Calculated properties

Tl₂Cd₃Te₄ [P4₂/nnm, No. 134] by PBEsol => theoretical direct band gap 0.26 eV
RbTlBi₂O₄ [C2, No. 5] by HSE06 => theoretical direct band gap 3.35 eV, crystallographic density Dx 6.89 g/cm3
TlUO₃ [Pm3̄m, No. 221] by HSE06 => theoretical direct band gap 3.63 eV, crystallographic density Dx 10.12 g/cm3
Bi₂Sn₅Te₄Se₄ [P3̄m1, No. 164] by HSE06 => theoretical direct band gap 0.22 eV
PdAsS [C2/c, No. 15] by HSE06 => theoretical direct band gap 1.64 eV
PbFe₂O₄ [R3, No. 146] by r2SCAN+U => theoretical direct band gap 3.32 eV
SrLuCuTe₃ [Pnma, No. 62] by HSE06 => theoretical direct band gap 1.33 eV, crystallographic density Dx 6.69 g/cm3, decomposition energy ΔEd (compound minus competing phases) -15 meV atom⁻¹
Hg2O [C2221] by r2SCAN+rVV10 => theoretical direct band gap 1.42 eV
ordered Rb₀.₂Na₀.₂Li₀.₆Br [P2₁, No. 4] by r²SCAN => theoretical direct band gap 5.00 eV
CrVBr₆ [Fdd2, No. 43] by r2SCAN+U => theoretical direct band gap 1.15 eV
CuZn2GaTe4 [Pmn21] by HSE06 => theoretical direct band gap 1.75 eV
Zn4N2IBr [P21] by PBE => theoretical direct band gap 1.85 eV
AcNbO₄ [I4₁/a, No. 88] by HSE06 => theoretical direct band gap 6.16 eV, crystallographic density Dx 6.97 g/cm3, decomposition energy ΔEd (compound minus competing phases) -109 meV atom⁻¹
Ti2SnS5 [C2/m] by r2SCAN+rVV10 => theoretical direct band gap 0.43 eV
NaCuSe [P4/nmm] by r2SCANh => theoretical direct band gap 1.23 eV, crystallographic density Dx 4.90 g/cm3
Rb₂AuAs [Cmcm, No. 63] by PBE => theoretical direct band gap 0.96 eV
AgCa₂SbSe₄ [Cmmm, No. 65] by HSE06 => theoretical direct band gap 1.74 eV
defect chalcopyrite HgAl₂Te₄ by HSE06 => theoretical direct band gap 1.96 eV
Fr₂NaLaCl₆ [Fm3̄m, No. 225] by r2SCAN0 => theoretical direct band gap 7.51 eV, crystallographic density Dx 4.04 g/cm3, decomposition energy ΔEd (compound minus competing phases) -18 meV atom⁻¹
beta-SbBr₃ by HSE06 => theoretical direct band gap 3.97 eV
LiBH₄ phase III by HSE06 => theoretical direct band gap 7.54 eV
K₃MnFeS₄ [P1, No. 1] by HSE06 => theoretical direct band gap 2.66 eV, crystallographic density Dx 2.26 g/cm3
KLu(CO₃)₂ [C2/c, No. 15] by HSE06 => theoretical direct band gap 6.49 eV
BeSiN2 [P21/c] by r²SCAN => theoretical direct band gap 6.08 eV
TeOF₂ [P2₁, No. 4] by HSE06 => theoretical direct band gap 5.79 eV
Cs2PtI6 [Fm-3m] by HSEsol => theoretical direct band gap 1.28 eV, theoretical Eg (with SOC) 1.13 eV, crystallographic density Dx 5.55 g/cm3, decomposition energy ΔEd (compound minus competing phases) -70 meV atom⁻¹ [lab value: optical gap = 1.3 eV (powder, UV-vis-NIR with integrating sphere), band gap = 1.3 eV (powder, experimental gap)]
YBr₃ [C2/m, No. 12] by r2SCAN+D4 => theoretical direct band gap 4.25 eV
NaLiS [P4/nmm, No. 129] by HSEsol => theoretical direct band gap 4.22 eV, crystallographic density Dx 2.01 g/cm3, decomposition energy ΔEd (compound minus competing phases) -15 meV atom⁻¹
CaMoO3 [P-1] by r2SCAN+U => theoretical direct band gap 1.83 eV
K3AgO [Pm-3m] by HSE06 => theoretical direct band gap 1.48 eV
Li₃VO₄ [I4̄2m, No. 121] by HSE06 => theoretical direct band gap 5.83 eV [lab value: Li3VO4 (Pmn21): optical gap = 3.87 eV (single crystal, UV-visible transmission edge)]
Cs₂Pt₃S₄ [Fmmm, No. 69] by HSE06 => theoretical direct band gap 2.80 eV